DFT results

## Mg4AlNbO8 (space group No. 216)
PET-MAD-S 1.6 (machine-learned potential) results
volume: 10.4 Å^3/atom

## Mg2Al2S2Se3 (space group No. 164)
r²SCAN+D3(BJ) results
volume: 21.8 Å^3/atom

## ScZnPO (space group No. 166)
GGA-PBEsol results
volume: 14.3 Å^3/atom

## Sc2TiPt3 (space group No. 71)
SOGGA11 results
volume: 18.0 Å^3/atom

## SiC (space group P3m1), +3% biaxial strain in the (11-20) plane
HSEsol results
volume: 10.7 Å^3/atom
experimental value: unstrained SiC (R3m): volume = 10.34 Å³/atom (diffraction)

## Pb2Ge7Si (space group No. 8)
r²SCAN results
volume: 25.7 Å^3/atom

## RuRh2 (space group No. 71)
r²SCAN results
volume: 13.6 Å^3/atom

## CuGa3P2Te2 (space group No. 115)
AM05 results
volume: 23.4 Å^3/atom

## Al5P2As3 (space group No. 119)
GFN1-xTB (tight binding) results
volume: 21.5 Å^3/atom

## C2F4 (space group P21/c), at 4 GPa
r²SCAN+rVV10 results
volume: 10.0 Å^3/atom

## In3AlSb4 (space group Pm)
r²SCAN results
volume: 33.6 Å^3/atom

## SnHf2SiO8 (space group Immm)
GGA-PBEsol results
volume: 11.1 Å^3/atom